crystal & space group & system & functional & remark & result & lab value \\
\hline
rhombohedral niobium chromium nitride Nb₄CrN₅ & R3̄m & - & PET-OMat-S (machine-learned potential) & - & softest optical mode frequency at q = 0 (negative if unstable) -55.23 cm-1 & - \\
B2 AlRu & - & biaxially strained by -1.5% in the (001) plane & GGA-PBEsol & - & density of states within about 0.2 eV of the Fermi energy 0.750 states/eV per atom; ⟨v_F⟩ 5.788 10⁵ m/s; E(ε) − E(0) 6.875 meV per atom; direction-averaged in-plane stress σ_ip (positive for tension) -5.506 GPa & - \\
tetragonal calcium titanium manganese oxide Ca₂TiMnO₆ & P4/mmm & - & GGA-PBEsol & not the ground state & theoretical density 4.277 g/cm^3; average nearest-neighbor distance 2.024 Å; unit cell dimension a 3.793 Å; cell parameter along the c axis 7.529 Å; mean bond length between the Ca site and its 12 nearest neighbours 2.676 Å & - \\
ScYAl2N4 & Pm & - & GGA-PBE & - & hole effective mass (harmonic mean over directions) 1.917 m₀ & - \\
orthorhombic yttrium zirconium oxide Y₂ZrO₅ & Pnma & - & MACE-MPA-0 (machine-learned potential) & - & G_VRH 54.32 GPa; isotropic Young's modulus in the Voigt–Reuss–Hill (VRH) scheme 140.8 GPa; ν_VRH 0.296; v_L (polycrystal) 6.192 km s⁻¹; speed of sound (shear waves, polycrystal) 3.333 km s⁻¹; Debye temperature Θ_D from the average sound velocity 451.0 K & - \\
orthorhombic ruthenium titanium vanadium oxide RuTiV₂O₈ & Imm2 & - & GGA-PBE & doubtful: it includes the strain energy of another functional's geometry & formation enthalpy -2.13 eV atom⁻¹ & - \\
cubic BaO₃Ti & Pm3̄m & - & GGA-PBEsol & without LO-TO splitting & highest optical phonon frequency at Γ 466 cm-1 & BaO3Ti (tetragonal perovskite, P4mm): highest zone-centre phonon 520 cm⁻¹ (powder, 300 K, Raman spectroscopy) \\
tetragonal magnesium lanthanum lutetium oxide MgLaLuO₄ & I4mm & 9 GPa & r²SCAN & doubtful & hole effective mass (harmonic mean over directions) 2.355 m₀ & - \\
orthorhombic ordered PdGe₀.₅Si₀.₅ & Pmm2 & - & GGA-PBE & - & formation enthalpy -0.32 eV atom⁻¹ & - \\
monoclinic NiPS₃ & C2/m & (001) biaxial strain, ε_∥ = +1%, ε_⊥ = 0 & HSE & - & theoretical band-gap energy 2.66 eV & unstrained NiPS3 (monoclinic, C2/m): band gap 1.6 eV (approximate) \\
orthorhombic CSn₂Te₆ & C222 & - & PBEsol+D3(BJ) & - & average volume per atom 39.8 Å^3/atom & - \\
orthorhombic zirconium tungsten germanide ZrWGe & Ima2 & lattice fixed to that of ZrWSi & GGA-PBEsol & - & theoretical band-gap energy 0.00 eV & - \\
trigonal Ge₂SbScSe₅ & P3m1 & - & PBE0 & - & theoretical minimum direct band gap 1.609 eV & - \\
hexagonal barium niobium iridium silicide BaNbIr₆Si₄ & P6/mmm & - & SCAN & - & density of states within about 0.4 eV of the Fermi energy 0.565 states/eV per atom & - \\
Nb3WO8 & C2/m & -0.75% biaxial strain in the (001) plane & r2SCAN+D3(BJ)-ATM & - & density of states within about 0.4 eV of the Fermi energy 0.416 states/eV per atom & - \\
trigonal Ta-Nb-Co compound Ta₂NbCo₉ & P3̄m1 & biaxially strained by +1% in the (101̄0) plane & PET-MAD-S 1.6 (machine-learned potential) & - & E(ε) − E(0) 3.426 meV per atom; direction-averaged in-plane stress σ_ip (positive for tension) 4.708 GPa & - \\
orthorhombic CNNbW & Pmm2 & - & SevenNet-l3i5 (machine-learned potential) & - & total energy with respect to the Cm-ordered phase 3.530 meV per atom & - \\
orthorhombic titanium tungsten oxide TiWO₅ & Amm2 & - & GGA-PBE & - & average volume per atom 13.3 Å^3/atom & - \\
MoCo2 & Fd-3m & on the lattice of NbCo2 & DFT-LDA & - & magnetic moment per atom 0.29 μB/atom & - \\
trigonal lead cadmium selenide PbCdSe₂ & P3m1 & - & GGA-PBE & doubtful: it includes the strain energy of another functional's geometry & formation enthalpy -0.48 eV atom⁻¹ & - \\
Ge3Si & C2/m & - & GFN1-xTB (tight binding) & - & average volume per atom 23.7 Å^3/atom & - \\
tetragonal copper silver aluminum selenide CuAgAl₂Se₄ & I4̄ & biaxially strained by -2% in the (001) plane & GGA-PBEsol & - & theoretical minimum direct band gap 0.964 eV & - \\
tetragonal ordered Sc₀.₅Ga₀.₅BN₂ & P4̄2m & uniaxial [110] strain of +1.6%, laterally clamped & SevenNet-0 (machine-learned potential) & - & E(ε) − E(0) 2.779 meV per atom; longitudinal stress in uniaxial tension (+) or compression (−) 6.014 GPa & - \\
tetragonal lead aluminum niobium oxide Pb₂AlNbO₆ & P4/mmm & - & GGA-PBE & - & softest optical mode frequency at q = 0 (negative if unstable) -114.3 cm-1 & - \\
monoclinic indium copper oxide In₃Cu₅O₄ & C2/m & - & GGA-PBEsol & - & average volume per atom 16.2 Å^3/atom & - \\
CoPd2Ni & P4/mmm & -1.5% biaxial strain in the (110) plane & GGA-PBE & - & unit cell dimension a 3.823 Å; cell parameter along the c axis 3.581 Å; theoretical density 10.49 g/cm^3; average nearest-neighbor distance 2.619 Å; shortest Co–neighbor distance in the first coordination shell 2.619 Å; maximum distance from Co to its first-shell neighbors 2.744 Å & - \\
3C-GaP & - & - & PET-OMAD-S (machine-learned potential) & - & average volume per atom 20.1 Å^3/atom & volume 20.24 Å³/atom (diffraction) \\
zinc-blende GaN & F-43m & - & DFT-LDA & - & theoretical minimum direct band gap 1.939 eV & band gap 3.23 eV (zincblende, direct, modulated photoreflectance) \\
MnP-type FeAs & Pnma & +2.4% biaxial strain in the (010) plane, other dimensions held & MACE-MPA-0 (machine-learned potential) & - & E(ε) − E(0) 10.97 meV per atom; direction-averaged in-plane stress σ_ip (positive for tension) 5.234 GPa & - \\
PtS₂Se₂Zr & - & two-dimensional structure & HSE06@PBE & doubtful & ionization energy 5.84 eV & - \\
monoclinic CHf₂N & Pm & - & optB88-vdW & doubtful: it includes the strain energy of another functional's geometry & formation enthalpy -1.72 eV atom⁻¹ & - \\
monoclinic C₅GeSi₅Sn & Cm & - & MACE-MPA-0 (machine-learned potential) & - & formation enthalpy 0.21 eV atom⁻¹ & - \\